Calculated properties

At the HSE06+D3(BJ) level, 1T-TiSe2 in P-3m1 shows a density of states within about 0.2 eV of the Fermi level of 0.084 states/eV per atom.
At the optB88-vdW level, hexagonal tungsten mononitride in P-6m2 (under uniaxial strain of +4.5% in the [0001] direction, other dimensions fixed) shows a calculated band gap of 0.0 eV.
At the HSE06 level, tetragonal dicalcium lead tetraoxide in I4/mmm shows a calculated band gap of 2.8 eV. When Ca2PbO4 (orthorhombic, Pbam) is measured, the band gap is 2.94 eV (powder).
At the GFN1-xTB (tight binding) level, tetragonal C1 Hf1 N3 Ti3 in P4/mmm (+4.5% axial strain in the [110] direction) shows an energy relative to the unstrained cell of 18.91 meV/atom and a uniaxial stress, positive in tension of 12.74 GPa.